Compound, Symmetry, Case, Functional, Computed largest energy gap near the Fermi level [eV], Computed occupied-unoccupied gap [eV], measured
beta-cadmium oxalate, -, "silicon on the carbon site, 12.5% Si substitution", HSE06, 4.377, 4.377, -
RaBiO2I, C2/c, "S substituting for O, 1 in 12", r²SCAN, 3.200, 3.200, -
zircon scandium vanadate, -, "platinum on the scandium site, 1 of 6 replaced", optPBE-vdW, 0.622, 0.622, "undoped ScVO4 (I41/amd): optical gap = 3.49 eV (77 K, lowest band of the luminescence excitation spectrum)"
MgCdZnS3, Cm, "Ga substituting for Cd, 16.7% Ga", HSE06, 2.406, 0.000, -